Computed values

Within DFT-LDA, H_{F} (site 3 of 3) in monoclinic Ge2SnF8 (C2/m) (substitution level 1/24) (remark: doubtful: it includes the strain energy of another functional's geometry) is found to have a substitution energy E_sub of 3.3 eV.
Within r2SCAN+D3(BJ), a sheet of BiAs3S6 (P21/m) (2 layers) is found to have a cleavage energy of 0.5 J/m².
Within GGA-PBEsol, a (100)-cut slab of BaAgCuSb2 (~7 Å thick, indexed on the ordered crystal's axes, outermost Cu replaced by Au) is found to have a DOS near E_F (about ±0.2 eV) of 0.378 states/eV per atom.
Ba3SrNb2O9 (P-3m1) was studied in PBE0, where its theoretical largest eigenvalue gap in the neighborhood of the Fermi level equals 5.211 eV and its theoretical highest occupied to lowest unoccupied eigenvalue gap equals 5.211 eV.
Within HSEsol+SOC, a nanosheet of rhombohedral Y2CBr2 (R-3m) (2-layer slab) is found to have an average electron effective mass of 0.36 m_e.
a (100)-oriented tetragonal BaPd2P4 surface (I4/mmm) (3.4 Å thin film) was studied in rVV10, where its specific surface energy equals 0.8 J/m².
Ta2CrMn3 (R-3m) was studied in optPBE-vdW (remark: doubtful: it includes the strain energy of another functional's geometry), where its E_form equals -0.2 eV atom⁻¹.
Hf_{i} (q = 0) in hexagonal Mg3Hf3Zr (P63/m) (cell size N_atoms = 28) was studied in HSE, where its DOS near E_F (about ±0.4 eV) equals 0.547 states/eV per atom.
a (110)-oriented tetragonal Ti3TaCoAl5 surface (P4mm) (7.9 Å thin film) was studied in r²SCAN, where its nearest-neighbor distance averaged over all atoms equals 2.670 Å, its film thickness (nucleus to nucleus) equals 6.108 Å and its min. internuclear distance equals 2.411 Å.
Within r2SCAN+rVV10, NiTa2O6 (P42/mnm) is found to have a theoretical largest eigenvalue gap in the neighborhood of the Fermi level of 2.453 eV and a theoretical highest occupied to lowest unoccupied eigenvalue gap of 2.453 eV.
The (11-20) surface of YAlCO (R-3m) (3.4 Å film) was studied in r2SCAN+D3(BJ)-ATM, where its ionization potential equals 3.4 eV.
Within GGA-PBEsol, C_{O} (site 4 of 5) in monoclinic indium vanadate (C2/m) (substitution level 1/16) is found to have a M_tot per cell of 2 μB.
P_{As} in cubic VMn2As (Fm-3m) (substitution level 1/8) was studied in DFT-LDA, where its DOS near E_F (about ±0.4 eV) equals 0.575 states/eV per atom.
Within r²SCAN, trigonal TiWN2 (P3m1) is found to have a DOS near E_F (about ±0.2 eV) of 0.608 states/eV per atom.
monoclinic Fe2Co3Pd2 (C2/m) was studied in GGA-PBEsol, where its DOS near E_F (about ±0.4 eV) equals 1.049 states/eV per atom, its spin polarization near the Fermi level equals -56.94 %, its G_H equals 76.34 GPa, its VRH Young's modulus equals 204.4 GPa, its highest zone-center phonon frequency of the computed cell equals 254.8 cm^-1 and its largest atomic spin magnetic moment equals 2.716 μB.
Within r²SCAN, a (010)-oriented orthorhombic Sr2ZrO4 surface (Pbam) (10.2 Å thin film) is found to have an ionization potential of 4.6 eV.
Within LDA (VWN), a (110)-oriented L10 VPt surface (13.2 Å thin film) is found to have a DOS near E_F (about ±0.2 eV) of 1.016 states/eV per atom.
Within AM05, a neutral Ge vacancy in La2Ni2GeSi (P-6m2) (24-atom cell, from the pure elements) (remark: doubtful: it includes the strain energy of another functional's geometry) is found to have a defect formation energy of 2.8 eV.
Experiment gives undoped ZnSnO3 (R-3) an optical gap of 3.7 eV (at an unstated temperature, by optical absorption). In substituting for Zn in ilmenite-type ZnSnO3 (R-3) (1 in 8) was studied in HSE, where its theoretical largest eigenvalue gap in the neighborhood of the Fermi level equals 2.831 eV and its theoretical highest occupied to lowest unoccupied eigenvalue gap equals 0.000 eV.
Within rev-vdW-DF2, a (010)-oriented monoclinic ordered In0.5Ga1.5NSb surface (Cm) (5.7 Å thin film) is found to have an ionization potential of 5.0 eV.
Within HSE, Cd substituting for Ti (next to 9 Pd and 5 Ti) in Ti3Pd5 (P4/mmm) (16.7% Cd) is found to have a DOS near E_F (about ±0.4 eV) of 0.456 states/eV per atom.
rhombohedral ordered Hf0.5Ti0.5N (R-3m) was studied in HSE, where its DOS near E_F (about ±0.2 eV) equals 0.326 states/eV per atom and its mean Fermi velocity ⟨v_F⟩ equals 7.736 10⁵ m/s.
Within r²SCAN, a (10-10)-oriented hexagonal La3CSb surface (P63/mmc) (6.0 Å thin film) is found to have a nearest-neighbor distance averaged over all atoms of 2.737 Å, a film thickness (nucleus to nucleus) of 4.007 Å and a min. internuclear distance of 2.541 Å.
Within HSE, monoclinic Ba2SrWO6 (C2/m) is found to have a min. internuclear distance of 1.921 Å.
a (001)-oriented monoclinic Ir2Co surface (C2/m) (12.0 Å thin film) was studied in DFT-LDA (remark: doubtful: it includes the strain energy of another functional's geometry), where its specific surface energy equals 3.7 J/m².
Within r²SCAN, a (100)-oriented monoclinic Pd5Ni7 surface (C2/m) (11.7 Å thin film) is found to have an electron work function of 4.7 eV.
Within SOGGA, Zr3W2 (Fmmm) is found to have a DOS near E_F (about ±0.4 eV) of 1.402 states/eV per atom.
A (110) film of HfAgCuIn (about 14 Å thick, with Pd for the outermost Ag) was studied in GGA-PBEsol, where its theoretical energy gap equals 0.0 eV.
Within GGA-PBEsol, tetragonal NaAgGa2Se4 (I-4) is found to have a theoretical energy gap of 0.9 eV.
Within GGA-PBEsol, a (11-20)-oriented rhombohedral CsClF6 surface (R-3) (11.8 Å thin film) is found to have a specific surface energy of 0.1 J/m².
orthorhombic CoSn4 (Ccce) was studied in r²SCAN, where its E_form equals 0.1 eV atom⁻¹.
monoclinic AgPb2ClBr4 (C2/m) was studied in PBEsol+D3(BJ), where its hole effective mass m_h* harmonically averaged over directions equals 1.043 m_e.